compound; symmetry; case; method; remark; result; experimental value
Cu5Co; #123; uniaxial strain ∥ [001]: +2.25%, transverse dimensions constant; r²SCAN; -; lowest optical phonon frequency at Γ (imaginary shown as negative) 82.00 cm-1; -
NaKSbH; #156; -; HSE06; -; "computed min. direct gap 1.858 eV; direction-averaged hole mass m_h (harmonic mean) 0.643 m₀"; -
3R-NbSe2; R3m; -0.5% biaxial strain in the (0001) plane; BEEF-vdW; -; cell volume per atom 23.3 Å³/atom; unstrained NbSe2 (R3m): volume = 21.62 Å³/atom (diffraction)
AuLaSrSTe2; #63; -; PBEsol; without LO-TO splitting; maximum zone-center phonon frequency (no LO-TO splitting) 240 cm-1; -
CaLiAs; #129; -; r²SCAN; -; "ρ 2.379 g/cm3; average nearest-neighbor distance 2.608 Å; unit-cell parameter a 5.076 Å; cell length c 6.605 Å; mean distance between the calcium site and the 4 closest atoms 2.908 Å"; -
magnesium indium oxide; #160; -; r²SCAN; -; computed band gap E_g 1.95 eV; -
Zn4NiSc; #187; -; r²SCAN; -; "DOS near E_F (about ±0.2 eV) 0.480 states/eV per atom; intraband plasma frequency ω_p (isotropic average) 4.244 eV; Drude plasma frequency for light polarized in the basal plane 3.763 eV; free-carrier plasma energy in the c direction 5.072 eV; product of resistivity and electron mean free path, averaged over directions 13.92 10⁻¹⁶ Ω m²; ρλ perpendicular to the c-axis 16.22 10⁻¹⁶ Ω m²"; -
Cu3Sc2YO6; #12; -; PBEsol; doubtful: it relaxed to a cell whose proportions differ from the given one's by over 8%; "polycrystalline longitudinal sound velocity 6.406 km s⁻¹; polycrystalline shear wave velocity 2.978 km s⁻¹; Debye temperature from elastic constants 421.0 K"; -
L12-ordered Pt3Co; -; -; r²SCAN; -; cell volume per atom 14.5 Å³/atom; volume = 14.06 Å³/atom (diffraction)
CaCu2SiS3Se; #8; -; r²SCAN+SOC; -; cell volume per atom 20.4 Å³/atom; -
Cd2OTe; #122; -; r²SCAN+D3(BJ); -; cell volume per atom 23.4 Å³/atom; -
Al4NiRhRu2; #25; under uniaxial strain of -2% in the [100] direction; PBEsol; -; "E(ε) − E(0) 4.513 meV per atom; longitudinal stress in uniaxial tension (+) or compression (−) -5.609 GPa"; -
K2ScH5; P4/mmm; on the lattice of K2AlH5; HSE06; -; computed min. direct gap 3.336 eV; -
Pt4Fe; #87; -; PBEsol+SOC; -; computed band gap E_g 0.00 eV; -
Bi2O2Se; I4/mmm; at 5 GPa; HSE06; -; computed min. direct gap 2.267 eV; -
zinc sulfide; #156; under biaxial strain of -0.5% in the (10-10) plane; HSE06; -; cell volume per atom 19.9 Å³/atom; unstrained ZnS (P63mc): volume = 19.81 Å³/atom (diffraction)
CuAl2-type diiron boride; -; -; LDA; -; "DOS near E_F (about ±0.2 eV) 0.935 states/eV per atom; near-E_F spin polarization -9.16 %; maximum site-projected spin moment 1.665 μ_B"; ordered moment = 1.9 μB (tetragonal CuAl2-type, for Fe)
Rb2CsAt3; #164; under biaxial strain of +0.5% in the (0001) plane; MS0; -; computed band gap E_g 3.61 eV; -
SrGaInS4; P4/nbm; -; PBEsol; -; "lowest optical phonon frequency at Γ (imaginary shown as negative) 52.18 cm-1; one-third of the trace of the high-frequency dielectric tensor 5.859; direction-averaged n(0) 2.421; n_e − n_o 0.318"; -
In4Bi; P-3m1; +1.6% uniaxial strain along [1-100]; r²SCAN+SOC; -; "DOS near E_F (about ±0.2 eV) 0.433 states/eV per atom; E(ε) − E(0) 0.079 meV per atom; longitudinal stress in uniaxial tension (+) or compression (−) 0.111 GPa"; -
YIrAl; P-62m; -; PBEsol; -; K_0 130 GPa; -
Ti4C; Pm-3m; -; OFR2; -; cell volume per atom 14.9 Å³/atom; -
Zn2BeSSe2; #44; -; PET-OMat-S+D3(BJ) (machine-learned potential); -; cell volume per atom 19.5 Å³/atom; -
HfZnIn2N4; #6; -; SCAN+rVV10; -; direction-averaged hole mass m_h (harmonic mean) 0.415 m₀; -